Compound	Space group	System	Functional	Remark	Result	experiment
NiCu2Al3	P-3m1	-	DFT-PBEsol	-	elastic stiffness coefficient c33 300.5 GPa; elastic stiffness coefficient c44 56.46 GPa; polarization-averaged intraband plasma energy 6.577 eV; Drude ħω_p (ab-plane component) 6.708 eV; free-carrier plasma energy in the c direction 6.305 eV; direction-averaged resistivity scaling figure of merit (ρ0λ) 12.14 10⁻¹⁶ Ω m²	-
Rb2CuF5	P4/mmm	-	DFT-r2SCAN	not the ground state	ΔEf -2.42 eV per atom	-
BaSrPtSi	#160	on the lattice of BaSrPtGe	DFT-r2SCAN	-	electron-phonon resistivity at 300 K 67.2 μΩ-cm	-
AgSn2	#166	-	LDA+SOC	-	calculated bandgap energy 0.00 eV	-
monoclinic aluminium niobate	-	+2% biaxial strain in the (001) plane, other dimensions held	DFT-PBEsol	-	E_strained − E_unstrained 12.45 meV per atom; mean biaxial stress (tension positive) 8.066 GPa	-
CdInGaSe2Te2	#5	-	DFT-HSE06	-	calculated bandgap energy 1.76 eV	-
HfTaIn4	P4/mmm	+2% biaxial strain in the (001) plane	rev-vdW-DF2	-	density of states within about 0.2 eV of the Fermi energy 0.534 states/eV per atom; E_strained − E_unstrained 9.134 meV per atom; mean biaxial stress (tension positive) 2.996 GPa	-
BaSn2O3	#15	-	AM05	-	harmonic mean of the directional hole effective masses 0.730 m_0	-
Hf3SiO8	P-43m	-	DFT-r2SCAN	without LO-TO splitting	ω_max(Γ) 836 cm-1	-
TaV2N3	#186	-	vdW-DF-cx	-	density of states within about 0.4 eV of the Fermi energy 0.583 states/eV per atom	-
Zr2AgAl	I4/mmm	-	AM05	-	calculated bandgap energy 0.00 eV	-
Nb2W3Al	#166	-	DFT-PBEsol	-	incompressibility 231 GPa	-
beta-silicon nitride	#176	-2.25% uniaxial strain along [11-20]	DFT-PBEsol	-	cell volume per atom 10.4 Å^3/atom	unstrained Si3N4 (P63/m): volume = 10.39 Å³/atom (150 K, diffraction)
Sr2HfZr2O8	#12	-	DFT-r2SCAN	-	ΔEf -3.59 eV per atom	-
MgZn4Se2Te3	#160	+2% uniaxial strain along [1-100], other dimensions held	DFT-PBEsol	-	E_strained − E_unstrained 2.683 meV per atom; axial stress under uniaxial loading (tensile positive) 1.595 GPa	-
SrSc2O4	Fd-3m	-	MACE-MPA-0 (machine-learned potential)	-	ΔEf -3.46 eV per atom	-
ordered Cs0.6Li0.4Cl	#44	-	DFT-PBEsol	without LO-TO splitting	ω_max(Γ) 401 cm-1	-
K2TeCl4I2	#139	at 4.5 GPa	DFT-r2SCAN	-	frequency of the lowest Γ-point optical mode (negative values denote imaginary frequencies) -73.66 cm-1; average high-frequency dielectric constant 4.599; direction-averaged n(0) 2.145; birefringence (ne − no) 0.373	-
TaPt3	#221	-	rev-vdW-DF2	-	cell volume per atom 15.8 Å^3/atom	TaPt3 (Pmmn): volume = 15.39 Å³/atom (diffraction)
W4TaN5	#187	-	DFT-PBEsol	-	elastic stiffness coefficient c33 762.0 GPa; elastic stiffness coefficient c44 135.3 GPa; polycrystalline Poisson's ratio ν (Hill average) 0.296; vL (polycrystal) 6.330 km/s; speed of sound (shear waves, polycrystal) 3.408 km/s; Debye temperature derived from elastic moduli 522.9 K	-
VCrNbC3	C2	-	HSE12s	-	density of states within about 0.4 eV of the Fermi energy 0.203 states/eV per atom; electron spin polarization in an energy window around EF -43.39 %; largest atomic spin magnetic moment 2.554 μB	-
AgTl2AlF6	#225	-	PET-MAD-S 1.6 (machine-learned potential)	-	cell volume per atom 15.2 Å^3/atom	-
ScAsO3	R3m	-	PET-MAD-S 1.6 (machine-learned potential)	-	G_VRH 33.48 GPa; VRH Young's modulus 89.60 GPa; elastic stiffness coefficient c11 186.3 GPa; elastic stiffness coefficient c12 105.8 GPa; elastic stiffness coefficient c13 54.40 GPa; elastic stiffness coefficient c33 99.13 GPa	-
La2RhAu	#160	-	LAK	-	ΔEf -0.88 eV per atom	-
InAlPAs	P3m1	-	DFT-r2SCAN	-	calculated direct gap Eg,dir 1.399 eV	-
Ga2Al2N3As	P3m1	-	DFT-r2SCAN	-	lattice parameter along the a axis 3.318 Å; lattice parameter c 11.11 Å; ρ 4.864 g/cm3; ⟨dNN⟩ 1.994 Å; d_min(Al–first shell) 1.906 Å; first-shell Al bond distance (max.) 1.976 Å	-
TiWN2	#59	-	DFT-PBEsol	-	electron-phonon coupling constant λ 0.145; electron mean free path at 300 K 15.56 nm	-
CuAu-I-type MnNi	-	-	WC	-	magnetization M 0.00 μB per atom	-
InGaAlN3	#156	-3% biaxial strain in the (11-20) plane, other dimensions held	DFT-PBEsol	-	calculated direct gap Eg,dir 0.949 eV	-
La2Ni2Ga	#71	-	LDA+U+SOC	-	density of states within about 0.2 eV of the Fermi energy 0.758 states/eV per atom	-
Na2AuF	#166	-	vdW-DF2	doubtful: it relaxed to a cell whose proportions differ from the given one's by over 8%	cell volume per atom 18.4 Å^3/atom	-
MgCdZnTe3	#160	-	DFT-HSE06	-	calculated bandgap energy 1.96 eV	-